Computed values

Crystal & Symmetry & Case & Theory & Remark & Result & experiment \\
\hline
CdHgSSe & R3m, rhombohedral & - & r2SCAN+rVV10 & - & density 6.53 g/cm³; energy above competing phases 37 meV/atom; cohesive energy 2.45 eV/atom & - \\
GeMn$_{5}$Si$_{2}$ & Amm2, orthorhombic & - & r2SCAN meta-GGA & - & volume 13 Å³/atom & - \\
SnSe3 & C2/m & - & r2SCAN+rVV10 & - & volume 27 Å³/atom & - \\
BeO$_{3}$Sr$_{2}$(100) slab & Cmce, orthorhombic & - & r2SCAN meta-GGA & - & surface energy 0.9 J/m2 & - \\
anhydrous lithium hydroxide & P4/nmm, tetragonal & - & r2SCAN+rVV10 & - & energy of formation -1.7 eV/atom & formation enthalpy = -487.23 kJ/mol (298 K) \\
beta-potassium silyl & Pnma, orthorhombic & - & diffusion Monte Carlo on cohesion (with LDA's fixed nodes) & - & cohesive energy by diffusion Monte Carlo 2.72 eV per atom & - \\
GaNiSn & Pnma, orthorhombic & - & r2SCAN meta-GGA & - & volume 17 Å³/atom & - \\
GeO$_{6}$SrTe & P312, trigonal & - & r2SCAN meta-GGA & - & volume 14 Å³/atom & volume = 13.34 Å³/atom (diffraction) \\
AlIS & P2$_{1}$/m, monoclinic & - & diffusion Monte Carlo on cohesion (with LDA's fixed nodes) & - & cohesive energy by diffusion Monte Carlo 3.67 eV per atom & - \\
Al$_{4}$BaSe$_{7}$ & Pc, monoclinic & - & r2SCAN meta-GGA & - & density 4.12 g/cm³; energy above competing phases 16 meV/atom; cohesive energy 4.14 eV/atom & - \\
LaAuO2 & P63/mmc & - & r2SCAN meta-GGA & - & density 7.88 g/cm³; energy above competing phases 62 meV/atom; cohesive energy 5.63 eV/atom & - \\
AlFe$_{7}$ & I4/mmm, tetragonal & - & r2SCAN meta-GGA & - & energy of formation -0.1 eV/atom & - \\
NbO$_{6}$V$_{2}$ & P1, triclinic & - & r2SCAN+U & - & density 4.69 g/cm³; energy above competing phases 67 meV/atom & - \\
GaO$_{3}$Si & P$\bar{3}$1m, trigonal & - & r2SCAN meta-GGA & - & bulk modulus 159 GPa & - \\
Fe2CuSn2 & Pmma & - & r2SCAN meta-GGA & - & largest atomic moment 2.59 μB; magnetisation 0.00 T; size of the spin polarisation at Fermi level 0.00 %; lead of parallel spins over the best other order -17 meV per magnetic atom & - \\
O$_{9}$Sr$_{3}$Y$_{4}$ & R3, rhombohedral & - & r2SCAN+rVV10 & - & energy of formation -3.5 eV/atom & - \\
Ba2CuIrO6 & I4/m & - & r2SCAN meta-GGA & - & shear modulus 54 GPa; Young's modulus 141 GPa & - \\
AgMgO$_{4}$P & Cmcm, orthorhombic & - & r2SCAN meta-GGA & - & volume 11 Å³/atom & - \\
AsGePZn(110) slab & I2$_{1}$2$_{1}$2$_{1}$, orthorhombic & - & r2SCAN meta-GGA & - & surface energy 0.8 J/m2 & - \\
Ag4Bi2O5 & Pnna & (102) surface & r2SCAN meta-GGA & - & surface energy 0.4 J/m2 & - \\
AsBi$_{3}$Te$_{3}$ & P2$_{1}$/m, monoclinic & - & r2SCAN+rVV10 & - & shear modulus 18.3 GPa; Young's modulus 45 GPa & - \\
LiSbS & P4/nmm & - & r2SCAN meta-GGA & the crystal is unstable & energy to give off solid S 0.40 eV per S atom & - \\
BiRbS$_{2}$ & R$\bar{3}$m, rhombohedral & - & HSE06 hybrid DFT & - & calculated band gap 2.1 eV & band gap = 1.36 eV (300 K, thermal gap) \\
AlLa$_{2}$Ni$_{4}$Si$_{3}$(112) slab & P$\bar{4}$m2, tetragonal & spin-restricted & r2SCAN meta-GGA & - & work function 3.5 eV & - \\
CrNbO4 & I41md & - & r2SCAN meta-GGA & - & calculated band gap 1.9 eV & CrNbO4 (alloy, P42/mnm): band gap = 2.39 eV (UV-vis diffuse reflectance) \\
PbZrF6 & Cmme & - & the RPA on formation and cohesion (on r2SCAN's orbitals) & from hcp Zr & formation energy by the RPA -3.38 eV per atom & - \\
Hf$_{3}$N$_{4}$Zr & P6$_{3}$/mmc, hexagonal & - & r2SCAN meta-GGA & - & volume 12 Å³/atom & - \\
dilithium oxide & Fm$\bar{3}$m, cubic & - & r2SCAN+rVV10 & - & density 2.08 g/cm³; energy above competing phases -737 meV/atom; cohesive energy 4.03 eV/atom & density = 2.01 g/cm³ (288 to 293 K), cohesive energy = 4.04 eV per atom (cubic, atomization enthalpy at 298 K, thermochemical cycle) \\
wurtzite magnesium telluride(10$\bar{1}$0) slab & - & - & r2SCAN meta-GGA & - & ionization energy 6.1 eV & - \\
La$_{4}$O$_{19}$Os$_{6}$ & I23, cubic & - & DFT (PBEsol) & - & shear modulus 47 GPa; Young's modulus 128 GPa & - \\
vanadium monotelluride & P4/nmm, tetragonal & - & r2SCAN+rVV10 & - & energy of formation -0.3 eV/atom & - \\
SSn$_{3}$Te$_{2}$ & P$\bar{3}$m1, trigonal & - & HSE06 hybrid DFT & - & calculated band gap 0.0 eV & - \\